Computed values

compound	space group	theory	volume per atom [Å³ per atom]	experiment
Sr2ZrIrO6	I4/m	r²SCAN	13	-
AuClF	P-1, no. 2	r2SCAN+rVV10	19	-
Na10Be4Si4O17	P-43m	r²SCAN	11	-
CuPdP2O7	C2/c	r²SCAN	12	-
SmLiO<sub>2</sub>	P2<sub>1</sub>/c, no. 14	r²SCAN	12	-
SrB2S4	R-3	r²SCAN	23	volume = 21.93 Å³/atom (diffraction)
MoGaO<sub>3</sub>	C2/c, no. 15	r2SCAN+U	13	-
PtPbF<sub>6</sub>	R-3m, no. 166	r²SCAN	14	-
Nb3V(PO4)6	P1	r2SCAN+U	14	-
MnSe<sub>3</sub>O<sub>9</sub>	Cc, no. 9	r2SCAN+U	16	-
CdAg<sub>2</sub>SiTe<sub>2</sub>Se<sub>2</sub>	C2, no. 5	r2SCAN+rVV10	28	-
ScLa<sub>3</sub>O<sub>6</sub>	Cmc2<sub>1</sub>, no. 36	r²SCAN	16	-
SnHgAg<sub>2</sub>SeS<sub>3</sub>	Cm, no. 8	r2SCAN+rVV10	25	-
Ho$_{2}$NiAs$_{2}$	P6$_{3}$/mmc, No. 194	r²SCAN	20	-
IrCoCa<sub>3</sub>O<sub>6</sub>	C2/c, no. 15	r2SCAN+U	12	-
Pr<sub>2</sub>O<sub>2</sub>Te	I4/mmm, no. 139	r²SCAN	22	volume = 21.16 Å³/atom (diffraction)